Computed values

CsLiTe [Pnma] | r²SCAN | lowest zone-center optical phonon frequency (negative if imaginary): 27.62 cm-1 | average high-frequency dielectric constant: 3.716 | n∞ (orientational average): 1.928
ordered Si0.75Ge0.25O2 [Cc] | GGA-PBEsol | average high-frequency dielectric constant: 2.788 | n∞ (orientational average): 1.670
LiInO2 [R-3m] | LAK | calculated minimum direct band gap: 3.295 eV
H6IrLa [R-3m], -1.2% (11-20) biaxial strain | GGA-PBEsol (remark: without LO-TO splitting) | top zone-centre optical mode: 2087 cm-1
SiO2 [I-4] | rigid-ion Morse (force field) (remark: doubtful) | mean atomic volume: 18 Å³ per atom [lab value: SiO2 (P3121): volume = 12.62 Å³/atom (diffraction)]
Mo2O6TiV [R3], +3.6% (0001) biaxial strain | r2SCAN+D3(BJ)-ATM (remark: doubtful: the cells may be in different spin or electronic states, so their differences needn't come from the stated change) | total magnetic moment per atom: 0.5 μB/atom
AlIn2N5Sc2 [R-3m] | PET-OMAD-S (machine-learned potential) | mean atomic volume: 11 Å³ per atom
MnOZr3 [Pm-3m] | r2SCAN+rVV10 | calculated electronic band gap: 0.0 eV
Ni5Ta [Cmmm] | HSE (remark: without LO-TO splitting) | top zone-centre optical mode: 268 cm-1
Co2P2Zr [P-3m1] | DFT-LDA | mean atomic volume: 13 Å³ per atom
Ga6AlP3Bi4 [R3m] | GGA-PBEsol | B0: 53 GPa
LaZrCo2Pb2 [P-3m1] | MACE-MPA-0 (machine-learned potential) (remark: without LO-TO splitting) | top zone-centre optical mode: 175 cm-1
InLa3S6 [R3] | r²SCAN | lowest zone-center optical phonon frequency (negative if imaginary): 70.79 cm-1 | average high-frequency dielectric constant: 6.029 | n∞ (orientational average): 2.455 | birefringence n∥ − n⊥ relative to the optic axis: -0.055
AgIn2Zn [Pm] | r²SCAN | DOS near EF (about ±0.2 eV): 0.304 states/eV per atom | polycrystalline shear modulus in the Voigt-Reuss-Hill approximation: 17.10 GPa | VRH-averaged elastic modulus E: 46.64 GPa | directionally averaged bare plasma frequency: 8.305 eV | orientation-averaged ρλ product: 9.780 10⁻¹⁶ Ω m² | polycrystalline Poisson's ratio ν (Hill average): 0.364
NbPt2Ru [P4/mmm] | r²SCAN | intrinsic resistivity at 300 K: 19 uOhm cm
PPdZr [P-62m] | vdW-DF-C09 | DOS near EF (about ±0.2 eV): 0.693 states/eV per atom
H2HfTe [R3m] | r²SCAN | lowest zone-center optical phonon frequency (negative if imaginary): 136.0 cm-1
wurtzite BP [P63mc], +0.75% biaxial strain in the (11-20) plane | DFT-LDA | mean atomic volume: 12 Å³ per atom [lab value: unstrained BP (F-43m): volume = 11.77 Å³/atom (diffraction)]
Al2GaIn3P6 [Pmm2] | GGA-PBEsol | mean atomic volume: 23 Å³ per atom
PbClI [P3m1], on the lattice of CaClI | r2SCANh | calculated minimum direct band gap: 3.485 eV
Pd3Zn [P-6m2] | HSE | mean atomic volume: 15 Å³ per atom
CdSSe2TeZn3 [P1] | GGA-PBEsol (remark: doubtful) | average high-frequency dielectric constant: 7.735 | n∞ (orientational average): 2.781
Ba2In2O5 (barium indium oxide) [Ima2], +2% (001) biaxial strain | MACE-MPA-0 (machine-learned potential) | mean atomic volume: 18 Å³ per atom [lab value: unstrained Ba2In2O5 (Ima2): volume = 16.97 Å³/atom (diffraction)]
AgNbTa [P4/nmm] | r²SCAN | (ρλ)_c: 14.15 10⁻¹⁶ Ω m²
Ba2O2SeTeZn2 [P3m1] | HISS | calculated electronic band gap: 2.3 eV
Ga3NiRu2Zr3 [P-62m] | r²SCAN | mean atomic volume: 16 Å³ per atom
AgBC4N4 [P-43m], -3% uniaxial strain along [001], other dimensions held | GGA-PBEsol (remark: without LO-TO splitting) | top zone-centre optical mode: 2285 cm-1
SnS2 (stannic sulfide) [P4_2/nmc] | r2SCAN+D3(BJ) | calculated minimum direct band gap: 1.479 eV [lab value: SnS2 (CdI2 type, P-3m1): smallest direct gap = 2.88 eV (single crystal, forbidden direct transitions, optical absorption)]
BC3Ti3 [P4/mmm], fixed Sc3BC3 cell | BLYP | DOS near EF (about ±0.2 eV): 0.434 states/eV per atom
Cr2MnSe4 [P-1], -1% (001) biaxial strain | HSE | calculated electronic band gap: 1.1 eV
GeLi2S2Se2Sr [C2] | r²SCAN (remark: without LO-TO splitting) | top zone-centre optical mode: 389 cm-1
AgSbSe [Pnma] | PET-OMAD-S (machine-learned potential) | mean atomic volume: 28 Å³ per atom